DFT results

When PtPdNi2Si4 (space group Pm) is calculated with vdW-DF2, the formation energy per atom is -0.28 eV per atom. When FH2La (space group P6/mmm) (-1% uniaxial strain along [11-20]) is calculated with PBEsol (remark: without LO-TO splitting), the ω_max(Γ) is 1139 cm⁻¹. We ran MS2 on AgNNa2 (space group P4/mmm) and found that its DOS(EF) is 0.224 states/eV per atom and its mean magnitude of the group velocity on the Fermi surface is 2.237 10⁵ m/s. When In2PAs (space group P3m1) is calculated with r2SCAN+rVV10, the me* is 0.04 m0. We ran HSE06@PBE on Al2CdSe2Te2 (space group C2) (+3% biaxial strain in the (001) plane) and found that its calculated bandgap energy is 2.19 eV. When an isolated sheet of PtSe8SnZr2 is calculated with PBE, the IP is 5.60 eV. When an isolated sheet of BrPV (+1% biaxial strain in its plane) is calculated with r2SCAN (remark: doubtful), the work function Φ is 4.17 eV. When ordered Sn0.2Si0.8C (space group P3m1) (+1.5% biaxial strain in the (11-20) plane) is calculated with GFN1-xTB (tight binding), the softest optical mode frequency at q = 0 (negative if unstable) is 89.98 cm⁻¹. When rhombohedral Sb is calculated with PBE+D3(BJ), the volume per atom is 29.8 Å³ per atom. Measurements on it find a volume of 30.21 Å³/atom (299 K, diffraction). We ran PBE on BiO6Pb2Ta (space group I4/m) and found that its harmonic average of the effective mass of holes over crystal directions is 0.460 m0. When hexagonal Ag2O (space group P-3m1) (+1.5% biaxial strain in the (0001) plane) is calculated with PET-MAD-S 1.6 (machine-learned potential) (remark: without LO-TO splitting), the ω_max(Γ) is 315 cm⁻¹. Experimentally, unstrained Ag2O (Pn-3m) has a highest zone-centre phonon of 540 cm⁻¹ (powder, 300 K, far-infrared absorption). We ran PBE on BiHgMg (space group F-43m) and found that its N(E) within ~0.2 eV of EF is 0.594 states/eV per atom.